Calculated properties

At the PBEsol level, ordered Sn0.5Si0.5S2 [#82] shows a static dielectric constant of 9.1.
At the r²SCAN level, La3CuO6 [P2/m] shows a static dielectric constant of 18.4.
At the r²SCAN level, yttrium indium oxide (YInO3) [#33] shows a static dielectric constant of 24.0. When YInO3 (hexagonal, P63cm) is measured, the static permittivity is 10 (298 K, impedance analysis).
According to PBEsol, ordered K0.5Rb0.5GaF3 [#1] has a static dielectric constant of 6.5.
According to LDA, α-magnesium sesquicarbide (-3.6% biaxial strain parallel to (001)) has a static dielectric constant of 10.1.
According to r2SCAN+D4, GaAgBr4 [#5] has a static dielectric constant of 5.4.
According to PBEsol, Rb2AuCuSe2 [C2/m] (+1% uniaxial strain along [100]) has a static dielectric constant of 8.6.
At the PBEsol level, AgSrSCl [#129] (-2.4% uniaxial strain parallel to [001]) (remark: doubtful) shows a static dielectric constant of 25.2.
At the PBEsol level, Nb2O5 [C2/m] (+3% uniaxial strain along [001], other dimensions held) shows a static dielectric constant of 29.2. As measured, unstrained Nb2O5 (amorphous) has a static permittivity of 40.
According to PBEsol, ZnCaO2 [#115] has a static dielectric constant of 11.3.
At the r²SCAN level, TlLi2AsI6 [#148] (-1% uniaxial strain parallel to [0001]) shows a static dielectric constant of 20.6.
According to r²SCAN, ScS2 [#12] has a static dielectric constant of 13.7.
At the PBEsol level, ZnO [P3m1] (remark: doubtful) shows a static dielectric constant of 10.6. In experiments on ZnO (P63mc), the static permittivity is 8.8 (longitudinal-mode transducer).
According to r²SCAN, KB2AsO6 [#148] has a static dielectric constant of 6.5.
At the PBEsol level, Ba2LaNbO6 [C2/m] (+2% uniaxial strain along [010]) shows a static dielectric constant of 63.5. Experimentally, unstrained Ba2LaNbO6 (C2/m) has a static permittivity of 45 (Hakki-Coleman resonator).
At the PBEsol level, LaNa2O6I [#148] (+1% biaxial strain parallel to (11-20)) shows a static dielectric constant of 19.5.
At the PBEsol level, InHgKBr6 [#149] shows a static dielectric constant of 9.4.
According to PBEsol, ordered LiGa0.5Al0.5Se2 [#121] has a static dielectric constant of 8.2.
According to r²SCAN, wolframite-type indium vanadate [#13] (-0.75% biaxial strain parallel to (100)) has a static dielectric constant of 30.6.
At the r²SCAN level, TlZnF3 [#221] shows a static dielectric constant of 19.1.
According to r2SCAN+D4, argyrodite Li6PO5Br has a static dielectric constant of 9.1.
At the PBEsol level, HfK2TeO6 [#225] (-2.4% uniaxial strain parallel to [001]) shows a static dielectric constant of 17.5.
At the r²SCAN level, TaLiNaCsS4 [#82] (at p = 1 GPa) shows a static dielectric constant of 7.4.
At the PBEsol level, Li3Na3TePo2 [#44] (+0.75% uniaxial strain parallel to [001]) shows a static dielectric constant of 9.3.
According to PBEsol, Sr5BaS2Se4 [#12] has a static dielectric constant of 12.1.
According to PBEsol, BaSr2Zn3O6 [C2] (at 3 GPa) has a static dielectric constant of 12.6.
At the r²SCAN level, GaBiF6 [#148] shows a static dielectric constant of 9.8.
At the r²SCAN level, KTlI2 [R3m] (+3% uniaxial strain along [11-20]) shows a static dielectric constant of 9.6.
According to r²SCAN, TaNa3S2Se2 [#42] has a static dielectric constant of 12.9.
According to PBEsol, PbCs2F2Cl2 [#139] has a static dielectric constant of 13.0.
At the PBEsol level, AgCs2As [#63] (remark: doubtful) shows a static dielectric constant of 13.0.
According to r2SCAN+D3(BJ), ordered Cs0.25Rb0.5Li0.25F [#44] has a static dielectric constant of 6.7.